Calculated properties

tetragonal BiSnTe (P4/nmm) by r2SCAN+rVV10 -> volume 32.0 Å³/atom
trigonal Ir2P2Sr (P3_221) by DFT-r2SCAN -> volume 18.6 Å³/atom
Ni3Ge2 (P-6m2) by DFT-r2SCAN -> volume 12.8 Å³/atom
hexagonal N2SeTi3 (P-6m2) by DFT-r2SCAN -> volume 11.8 Å³/atom
monoclinic F6SnTi (Cc) by DFT-r2SCAN -> volume 14.8 Å³/atom
half-Heusler HfIrSb by DFT-r2SCAN -> volume 20.8 Å³/atom
trigonal C3MoZr2 (P-3m1) by DFT-r2SCAN -> volume 12.0 Å³/atom
TmAsS (Pnma) by r2SCAN+rVV10 -> volume 19.6 Å³/atom
rhombohedral ordered Hf0.75Zr0.25C (R-3m) by DFT-r2SCAN -> volume 12.6 Å³/atom
rhombohedral P3SiW (R3m) by rev-vdW-DF2 -> volume 16.4 Å³/atom
rhombohedral Ba3In2Se6Sr2 (R-3m) by DFT-r2SCAN -> volume 34.0 Å³/atom
zincblende BeSe (F-43m) by r2SCAN+rVV10 -> volume 17.1 Å³/atom
rhombohedral As7Cd4CeLiSr4 (R3m) by DFT-r2SCAN -> volume 26.2 Å³/atom
rock-salt ZrC (Fm-3m) by DFT-r2SCAN -> volume 13.1 Å³/atom; vs observed: volume = 12.98 Å³/atom (298 K, diffraction)
tetragonal Nb5Zr (P4/mmm) by DFT-r2SCAN -> volume 18.9 Å³/atom
orthorhombic AuRbTe2Zn (Cmme) by DFT-HSE06 -> volume 34.5 Å³/atom
cubic Al12Li4ScZn12 (I-43m) by DFT-r2SCAN -> volume 15.4 Å³/atom
trigonal C10MgSi10 (P3m1) by DFT-PBEsol -> volume 10.6 Å³/atom
ZnGa4 (R-3m) by r2SCAN+rVV10 -> volume 16.8 Å³/atom
monoclinic B2F7NO2 (C2) by r2SCAN+rVV10 -> volume 12.4 Å³/atom
Li22BeCl24 (P-42m) by DFT-r2SCAN -> volume 20.5 Å³/atom
Li3Ti2O5 (C2/m) by r2SCAN+U -> volume 8.8 Å³/atom
trigonal CrFe3Si2 (P-3m1) by DFT-r2SCAN -> volume 10.5 Å³/atom
cubic OsTiW2 (F-43m) by DFT-r2SCAN -> volume 15.3 Å³/atom